Calculated properties

## Nb3VFe4Sb4 (space group P-43m)
GGA-PBEsol results
directional harmonic mean hole mass ⟨1/m$_h$*⟩⁻¹: 0.948 m0
Voigt–Reuss–Hill shear modulus: 78.42 GPa
Hill-averaged Young's modulus: 205.6 GPa
ω$_{max}$(Γ) of the simulation cell: 334.8 cm-1
alloy formation enthalpy from the F$\bar{4}$3m parent compounds NbFeSb and VFeSb: 10.19 meV per atom
ν (Hill average): 0.311

## MgZr$_3$Cu$_2$NiAl$_2$ (space group Amm2)
GGA-PBEsol results
B$_0$: 122 GPa

## LaScPt$_2$Zn (space group I$\bar{4}$m2), +3% biaxial strain in the (001) plane, other dimensions held
HSE results
density of states N(E) averaged over approximately E$_F$ ± 0.2 eV: 0.564 states/eV per atom
energy relative to the unstrained structure: 23.96 meV per atom
average of the two in-plane principal stresses (tension taken as positive): 5.645 GPa

## Rb$_3$Ag$_3$Sb$_2$ (space group R$\bar{3}$m)
PET-OMat-S (machine-learned potential) results
B$_0$: 15 GPa

## Ag$_2$HgGeS$_3$Se (space group Cm)
DFT-LDA results
ΔH$_f$: -0.28 eV/atom

## SrS$_2$ (space group Immm)
HSE results
lowest zone-center optical phonon frequency (negative if imaginary): 114.7 cm-1

## NbPt2 (space group Fd-3m), on the lattice of NbCo2
MACE-MPA-0 (machine-learned potential) results
remark: without LO-TO splitting
highest phonon wavenumber at q = 0 (without LO–TO splitting): 480 cm-1

## ordered Zn$_{0.6}$Cd$_{0.4}$S$_{0.4}$Te$_{0.6}$ (space group Cm)
HSE results
volumetric mass density: 5.269 g/cc
mean distance to the closest neighbouring atom: 2.521 Å
unit-cell parameter a: 22.16 Å
unit-cell parameter b: 4.250 Å
cell parameter along the c axis: 6.030 Å
conventional unit-cell parameter β: 105.6 degrees

## RaCaSeTe (space group R3m)
GGA-PBEsol results
V/N: 34.5 Å^3/atom

## CaZnCl$_4$ (space group I4$_1$/a)
GGA-PBEsol results
static dielectric constant κ: 9.7

## beta-GaSe (space group P63/mmc), +2% biaxial strain in the (10-10) plane
HSE06+D3 results
theoretical min. direct gap: 1.901 eV
experiment: unstrained GaSe (P63/mmc): smallest direct gap = 1.97 eV (powder, diffuse reflectance)

## SrHfF6 (space group R-3m)
r2SCAN0 results
theoretical min. direct gap: 10.21 eV

## scheelite-type YAsO$_4$
MACE-MPA-0 (machine-learned potential) results
B$_0$: 143 GPa
experiment: bulk modulus = 149 GPa (powder, 295 K, synchrotron XRD in a diamond-anvil cell)

## AlGeTe$_3$ (space group P$\bar{3}$1m)
r2SCAN+rVV10 results
unit-cell parameter a: 6.934 Å
cell parameter along the c axis: 7.170 Å
volumetric mass density: 5.366 g/cc
mean distance to the closest neighbouring atom: 2.591 Å

## Cu3Au-type PtCu$_3$, +2.4% biaxial strain in the (001) plane
r2SCAN-L results
density of states N(E) averaged over approximately E$_F$ ± 0.2 eV: 0.439 states/eV per atom
average Fermi velocity: 6.009 10⁵ m/s
energy relative to the unstrained structure: 5.925 meV per atom
average of the two in-plane principal stresses (tension taken as positive): 2.787 GPa

## La$_6$Al$_2$O (space group Fm$\bar{3}$m), -0.75% uniaxial strain along [110]
MACE-MPA-0 (machine-learned potential) results
remark: without LO-TO splitting
highest phonon wavenumber at q = 0 (without LO–TO splitting): 242 cm-1